PBE run on orthorhombic Al2 Ca1 Hf1 O6 (Imm2) finished: CBM effective mass = 1.16 m_0
PBE run on hexagonal Dy3 Ga1 Ni1 Se7 (P63) finished: E_f = -1.57 eV per atom
r2SCAN run on γ-nickel orthosilicate, FM spin arrangement finished: magnetic moment = 0.57 μ_B/atom
PBE run on CoNiAl2 (Pmm2) finished: unit-cell edge length a = 2.693 Å, cell parameter along the b axis = 3.655 Å, cell parameter along the c axis = 5.047 Å, mass per unit volume = 5.735 g cm⁻³, average distance from each atom to its closest neighbor = 2.453 Å, shortest Al–neighbor distance in the first coordination shell = 2.446 Å
rigid-ion Morse (force field) run on tetragonal Ba2 O9 Sr1 Zr3 (P4/mmm) finished: C44 = 77.76 GPa, ν_VRH = 0.262, aggregate compressional wave velocity VP = 7.337 km/s, transverse wave speed cT in a polycrystalline solid = 4.169 km/s, Debye temperature derived from elastic moduli = 564.0 K
RPBE run on rhombohedral Cu3 Nb1 S1 Se3 (R3m) finished: CBM effective mass = 1.10 m_0
r2SCAN run on Bi2 S1 Se1 Te1, 2D sheet, in-plane strain: +0.75%, biaxial finished: calculated minimum direct band gap = 1.642 eV
PBE run on GeSi3O8 (C2), +1% biaxial strain in the (001) plane finished: directionally averaged hole effective mass (harmonic mean) = 2.304 m_0, strain-induced change in total energy = 0.298 meV atom⁻¹, average in-plane stress (tensile positive) = 0.540 GPa
PBE run on YSc2N3 (P-3m1), +1.6% uniaxial strain along [1-100], other dimensions held (remark: without LO-TO splitting) finished: highest Γ-point phonon frequency = 590 cm⁻¹
PBEsol run on rhombohedral Cu3 In1 O2 (R-3m), (0001) in-plane biaxial strain of +3.6% finished: DOS within ~0.2 eV of EF = 0.053 states/eV per atom, strain-induced change in total energy = 5.633 meV atom⁻¹, average in-plane stress (tensile positive) = 1.526 GPa
MACE-MPA-0 (machine-learned potential) run on rhombohedral Al1 In1 Sb2 (R3m), (0001) in-plane biaxial strain of +0.75% finished: mean atomic volume = 33.2 Å³ per atom
PBE run on orthorhombic Co1 Hf1 Si2 (Pmmm), constrained to the HfTiSi2 lattice finished: DOS within ~0.2 eV of EF = 0.743 states/eV per atom, average electron speed at the Fermi level = 3.494 10⁵ m/s, spin polarization near the Fermi level = -19.12 %, maximum local spin moment = 0.739 μB
LDA run on TlBiS2 (R-3m) finished: mean atomic volume = 25.7 Å³ per atom [lab value: volume = 26.59 Å³/atom (295 K, diffraction)]
PBEsol run on monoclinic selenium (Se) (C2/m) (remark: doubtful) finished: DOS within ~0.2 eV of EF = 0.179 states/eV per atom
PET-OMAD-S (machine-learned potential) run on tetragonal Ni1 Ru1 (P4/mmm), shear strain of +3% between the [001] and [100] directions finished: frequency of the lowest Γ-point optical mode (negative values denote imaginary frequencies) = 187.1 cm⁻¹
PBEsol run on LiAuTe (Cmcm) (remark: doubtful) finished: unit-cell edge length a = 4.697 Å, cell parameter along the c axis = 7.396 Å
PBEsol run on monoclinic Al1 B2 Ga1 N4 (Cm), (001) in-plane biaxial strain of +2.4% finished: unit-cell edge length a = 10.76 Å, cell parameter along the b axis = 2.894 Å, cell parameter along the c axis = 4.999 Å, mass per unit volume = 4.231 g cm⁻³, average distance from each atom to its closest neighbor = 1.681 Å, shortest N–neighbor distance in the first coordination shell = 1.513 Å
AM05 run on TiTaSi4 (F222), +3% uniaxial strain along [100] finished: DOS within ~0.2 eV of EF = 0.252 states/eV per atom
PBE run on trigonal N8 Nb4 Ta3 Zr1 (P3m1), (0001) in-plane biaxial strain of -1% finished: calculated VBM–CBM gap = 0.00 eV
HSE06@PBE run on orthorhombic C1 N4 Si2 (Aea2) finished: calculated minimum direct band gap = 5.803 eV
revPBE run on tetragonal Co1 Ni1 Si4 (P4/mmm), (001) in-plane biaxial strain of -2.4% finished: mean atomic volume = 13.0 Å³ per atom
EAM (force field) run on FeNi4 (C2/m), +1.6% uniaxial strain along [100] finished: strain-induced change in total energy = 1.759 meV atom⁻¹, uniaxial stress σ (positive in tension) = 3.326 GPa
PBE+D3(BJ) run on trigonal S1 Se2 Zn3 (P3m1), uniaxially strained by +1% along [1-100], zero transverse strain finished: CBM effective mass = 0.12 m_0
PBEsol run on monoclinic Al1 Ga2 N4 Y1 (Pm) (remark: without LO-TO splitting) finished: highest Γ-point phonon frequency = 772 cm⁻¹
r2SCAN+rVV10 run on hexagonal Cl2 P1 Pb1 Sc1 (P-6m2) finished: mean atomic volume = 34.9 Å³ per atom
PBE run on trigonal Hg3 S8 Zn5 (P3m1), (0001) in-plane biaxial strain of +3% finished: strain-induced change in total energy = 12.36 meV atom⁻¹, average in-plane stress (tensile positive) = 2.965 GPa
PBE run on Fe7Co6Ni (P2/m), +1% biaxial strain in the (001) plane finished: magnetic moment = 2.20 μ_B/atom
r2SCAN run on ScLaCrGa6 (F-43m), on the lattice of SmLaCrGa6 finished: magnetic moment = 0.27 μ_B/atom
PBE run on AlB2-type MgB2 (P6/mmm) finished: basal-plane ρλ = 8.449 10⁻¹⁶ Ω m², (ρλ)_c = 10.60 10⁻¹⁶ Ω m²
SevenNet-0 (machine-learned potential) run on PbSi3C4 (R3m) finished: frequency of the lowest Γ-point optical mode (negative values denote imaginary frequencies) = 45.29 cm⁻¹
r2SCAN run on AlB2-type zirconium diboride, uniaxially strained by +3.6% along [11-20], zero transverse strain finished: frequency of the lowest Γ-point optical mode (negative values denote imaginary frequencies) = 421.4 cm⁻¹
PBEsol run on Ge2 S1 Se1, 2D sheet (remark: without LO-TO splitting) finished: highest Γ-point phonon frequency = 318 cm⁻¹